Computed values

When Ba2YGaTe5 (Cmc21) is calculated with vdW-DF3-opt2, the calculated band gap is 0.26 eV. Experiment gives it a band gap of 1.08 eV (powder, diffuse reflectance).
When alunite (KAl$_3$(SO$_4$)$_2$(OH)$_6$) is calculated with vdW-DF3-opt2, the calculated band gap is 5.60 eV.
We ran HSE06 hybrid DFT on SrHfO3 (Pnma) and found that its calculated band gap is 5.86 eV. Experiment gives SrHfO3 (Pnma) a band gap of 6.1 eV (film, spectroscopic ellipsometry).
When alpha-BeH2 (Ibam) is calculated with HSEsol, the calculated band gap is 6.28 eV.